At the r²SCAN level, Na2Ta2SeS3 (space group P3m1) shows an electron effective mass of 0.55 m0.

According to r²SCAN, Ba2Ni5Ge3 (space group Ibam, orthorhombic) has a Fermi-level DOS projected onto Ba 5d orbitals (per eV per Ba atom) of 0.42, a Fermi-level DOS projected onto Ni 3d orbitals (per eV per Ni atom) of 0.70, a Fermi-level DOS projected onto Ge 4s orbitals (per eV per Ge atom) of 0.027 and a Fermi-level DOS projected onto Ge 4p orbitals (per eV per Ge atom) of 0.54.

According to r²SCAN, Ti3V2Ga3 (space group P6_3/mcm, hexagonal) has a Bader volume averaged over Ti sites of 12.8 Å3, a Bader volume averaged over V sites of 12.1 Å3 and a Bader volume averaged over Ga sites of 20.4 Å3.

At the r²SCAN level, LaNiRh2Ga4 (space group R-3m, rhombohedral) shows a ħω_p of 4.50 eV, a √⟨v_F²⟩ of 5.41 ×10⁵ m/s, a λ × ρ0 of 14.7 ×10⁻¹⁶ Ω m², a minimum plasma energy ħω_p of 2.68 eV, a largest intraband plasma frequency of 5.17 eV and a ρλ product along the best axis of 11.8 ×10⁻¹⁶ Ω m².

According to r²SCAN, CsCdPdF6 (space group Imma, orthorhombic) has a volume per atom of 18.0 Å³ per atom.

At the r2SCAN+U level, RaMnF6 (space group R-3m) shows an effective valence band density of states (300 K) of 4.5e+20 per cm³, an energy separation to the next valence band of the same spin of 0.12 eV and an energy separation between the spin-up and spin-down valence-band maxima of 0.10 eV.

At the r²SCAN level, Mg2AgAl (space group Amm2) shows an imaginary part of the interband dielectric function at 0.5 eV of 85, an imaginary part of the interband dielectric function at 0.75 eV of 41, an imaginary part of the interband dielectric function at 1 eV of 32, an imaginary part of the interband dielectric function at 1.25 eV of 37, an imaginary part of the interband dielectric function at 1.5 eV of 40 and an imaginary part of the interband dielectric function at 2 eV of 25.

At the r²SCAN level, BaSrPuN3 (space group C2/c) shows a VBM offset between the two spin channels of 0.30 eV and a fully spin-polarised energy range at the bottom of the conduction band of 0.67 eV.

At the r²SCAN level, Ti3GaC (space group Pm-3m) shows a calculated band gap of 0.00 eV.

According to r2SCAN+rVV10, C22H30N4O12Zn3 (space group P-1, triclinic) has a n(N 2p) per atom summed over filled states of 3.4, an occupied N 2p band centre relative to the VBM of -5.37 eV, a n(H 1s) per atom summed over filled states of 0.6, an occupied H 1s band centre relative to the VBM of -5.43 eV, a n(Zn 3d) per atom summed over filled states of 9.9 and an occupied Zn 3d band centre relative to the VBM of -4.79 eV.

According to r²SCAN, NaBeBO3 (space group P-1) has a calculated smallest direct gap of 5.52 eV.

At the r²SCAN level, 99Ru Mössbauer spectroscopy of Ta6WRu3 (space group P2_1/m, monoclinic) shows an average Mössbauer isomer shift (IS) referenced to ruthenium metal of -0.03 mm/s.

At the r²SCAN level, Ca2RhIn3 (space group P6_3/mmc, hexagonal) shows an EFG Vzz (Ca) of 1.46 ×10²¹ V/m², a ηQ(Ca) of 0.00, an absolute value of eQV_zz/h at the calcium nucleus of 1.44 MHz, a highest pure quadrupole resonance frequency of calcium of 0.308 MHz, an EFG Vzz (Rh) of -0.11 ×10²¹ V/m² and a ηQ(Rh) of 0.00.

According to r2SCAN+rVV10, La4SnTe3 (space group I4/mmm, tetragonal) has a ħω_p of 3.48 eV, a √⟨v_F²⟩ of 5.91 ×10⁵ m/s, a λ × ρ0 of 24.7 ×10⁻¹⁶ Ω m², a minimum plasma energy ħω_p of 3.27 eV, a largest intraband plasma frequency of 3.58 eV and a ρλ product along the best axis of 23.6 ×10⁻¹⁶ Ω m².

According to r²SCAN, YScIrAg (space group F-43m) has a Fermi-level DOS projected onto Y 4d orbitals (per eV per Y atom) of 0.57, a Fermi-level DOS projected onto Sc 3d orbitals (per eV per Sc atom) of 0.60, a Fermi-level DOS projected onto Ir 5d orbitals (per eV per Ir atom) of 0.37 and a Fermi-level DOS projected onto Ag 4d orbitals (per eV per Ag atom) of 0.070.

According to r2SCAN+U, KTl2PuCl6 (space group P2_1/c, monoclinic) has a volume per atom of 32.6 Å³ per atom.

According to r²SCAN, TiPd5Zn4 (space group P4/mmm, tetragonal) has a calculated band gap of 0.00 eV.

At the r²SCAN level, Mo3Re2C (space group P4132) shows a N(EF) including spin-orbit coupling of 0.80 per eV per atom.

When Al2TiCl8 (C2/c) is measured, the volume is 26.76 Å³/atom (diffraction). According to r2SCAN+U+rVV10, Al2TiCl8 (space group P2_1/c, monoclinic) has a volume per atom of 25.8 Å³ per atom.

According to r²SCAN, Y2TiRh2 (space group C2/c, monoclinic) has a magnetization M of 0.00 μB per atom.

At the HSE06 level, TlIn2AcBr6 (space group R3, rhombohedral) shows a calculated band gap of 3.44 eV.

At the r2SCAN shifted to the HSE06 gap level, Ra4ScWReO12 (space group R3m) shows an ordinary index no at 589 nm (E ⊥ c) of 2.30 and a refractive index nc at 589 nm of 2.24.

At the r2SCAN+U level, NiFeO(PO4) (space group Pnma, orthorhombic) shows a C44 of 81.0 GPa, a C55 of 62.6 GPa and a C66 of 60.8 GPa.

According to r²SCAN, TbWB4 (space group Pbam) has an average net Bader charge per Tb atom of 1.65 e, an average net Bader charge per W atom of 0.81 e and an average net Bader charge per B atom of -0.61 e.

According to r2SCAN+U, RbMgNpBr6 (space group P-31c, trigonal) has a Bader volume averaged over Rb sites of 30.5 Å3, a Bader volume averaged over Mg sites of 6.1 Å3, a Bader volume averaged over Np sites of 22.4 Å3 and a Bader volume averaged over Br sites of 42.9 Å3.

According to HSE06, Y2MoO5 (space group Pnma, orthorhombic) has a calculated band gap of 2.29 eV.

At the r2SCAN shifted to the HSE06 gap level, Li2CeSe3 (space group C2/m) shows a refractive index along c* at a wavelength of 589 nm of 3.59, an index of refraction along a at a wavelength of 589 nm of 4.03 and an index of refraction along b at a wavelength of 589 nm of 4.05.

At the r²SCAN level, Ca3Zn4Si2 (space group C2/m, monoclinic) shows a color coordinate L* of 80, a CIE 1976 a* coordinate of 0.00, a CIE 1976 b* coordinate of 8 and a CIE 1976 a,b chroma of 8.

According to r²SCAN, Ag6SbO6 (space group P-31c, trigonal) has a magnetization M of 0.08 μB per atom.

According to r2SCAN+rVV10, titanium ditelluride (TiTe2) (space group R-3m, rhombohedral) has a Bader volume averaged over Ti sites of 10.9 Å3 and a Bader volume averaged over Te sites of 40.1 Å3.

At the r²SCAN level, CaV2B6 (space group Immm) shows an imaginary part of the interband dielectric function at 0.5 eV of 49, an imaginary part of the interband dielectric function at 0.75 eV of 33, an imaginary part of the interband dielectric function at 1 eV of 27, an imaginary part of the interband dielectric function at 1.25 eV of 27, an imaginary part of the interband dielectric function at 1.5 eV of 22 and an imaginary part of the interband dielectric function at 2 eV of 16.

According to r²SCAN, Mg3Ga2Al (space group Ibam, orthorhombic) has a product of resistivity and electron mean free path along the least favourable axis of 25.3 ×10⁻¹⁶ Ω m².